Fe8CN [Fm-3m]
functional: AM05
magnetic moment per atom: 1.9 Bohr magnetons per atom

BaSrZrRuO6 [Pmmm]
functional: WC
magnetic moment per atom: 0.1 Bohr magnetons per atom

RhCo$_4$ [Immm]
functional: DFT-PBEsol
magnetic moment per atom: 1.4 Bohr magnetons per atom

TiNbO$_4$(100) surface [I$\bar{4}$m2], 5.9 Å film
functional: DFT-PBEsol
magnetic moment per atom: 0.0 Bohr magnetons per atom

β-Co(110) surface, 6.1 Å film
functional: DFT-PBEsol
magnetic moment per atom: 1.7 Bohr magnetons per atom

Ge2RhVTe6 [R3], sheet, 2 layers
functional: DFT (LDA)
magnetic moment per atom: 0.2 Bohr magnetons per atom

Co2B [I4/mcm]
functional: optB88-vdW
magnetic moment per atom: 0.6 Bohr magnetons per atom
experimental value: net moment = 0.54 μB/atom (at a low temperature, by magnetometry, on a single crystal)

MnSeO$_3$(100) surface [Pnma], 6.0 Å film
functional: hybrid DFT (HSE06)
remark: not the ground state
magnetic moment per atom: 1.0 Bohr magnetons per atom

orthorhombic MnP(001) surface [Pnma], 5.8 Å film
functional: DFT-PBE
magnetic moment per atom: 1.0 Bohr magnetons per atom

HfVO4 [Cmmm], (010) surface, 6.7 Å film
functional: DFT-PBE
remark: doubtful
magnetic moment per atom: 0.2 Bohr magnetons per atom

honeycomb Na$_2$IrO$_3$
functional: DFT-PBE
magnetic moment per atom: 0.2 Bohr magnetons per atom

HfTi2N3 [R32]
functional: MS2
magnetic moment per atom: 0.2 Bohr magnetons per atom

CrFe2 [P-3m1], (10-10) surface, 10.3 Å film
functional: DFT-PBEsol
magnetic moment per atom: 1.3 Bohr magnetons per atom

CoFe(11$\bar{2}$0) surface [P$\bar{6}$m2], 6.1 Å film
functional: DFT-PBEsol
remark: doubtful
magnetic moment per atom: 2.3 Bohr magnetons per atom

FeTaO4 [P21/c], (001) surface, 5.1 Å film
functional: DFT (r2SCAN)
remark: not the ground state
magnetic moment per atom: 0.8 Bohr magnetons per atom

Ru, (10-10) film, about 9 Å thick, with Co for the outermost Ru
functional: DFT-PBE
magnetic moment per atom: 0.5 Bohr magnetons per atom

bcc Fe [Im-3m]
functional: DFT-PBE
magnetic moment per atom: 2.2 Bohr magnetons per atom
experimental value: saturation moment per atom = 2.22 μB (from saturation magnetisation)

PtNiCu2 [Cm], (010) surface, 5.3 Å film
functional: DFT-PBEsol
magnetic moment per atom: 0.2 Bohr magnetons per atom

L21 CrFe$_2$Al(110) surface, 5.9 Å film
functional: DFT-PBEsol
remark: doubtful
magnetic moment per atom: 0.4 Bohr magnetons per atom

CsFe$_2$As$_2$ [I4/mmm]
functional: DFT (r2SCAN)
magnetic moment per atom: 0.5 Bohr magnetons per atom

B20-type MnGe(001) surface, 4.8 Å film
functional: DFT-PBEsol
magnetic moment per atom: 1.4 Bohr magnetons per atom

L10 NiPd(110) surface [P4/mmm], 5.8 Å film
functional: DFT-PBE
magnetic moment per atom: 0.6 Bohr magnetons per atom

rock salt MnO(110) surface, 4.7 Å film
functional: DFT-PBE
remark: not the ground state
magnetic moment per atom: 2.3 Bohr magnetons per atom

antifluorite K$_2$ReCl$_6$
functional: DFT (r2SCAN)
remark: not the ground state
magnetic moment per atom: 0.3 Bohr magnetons per atom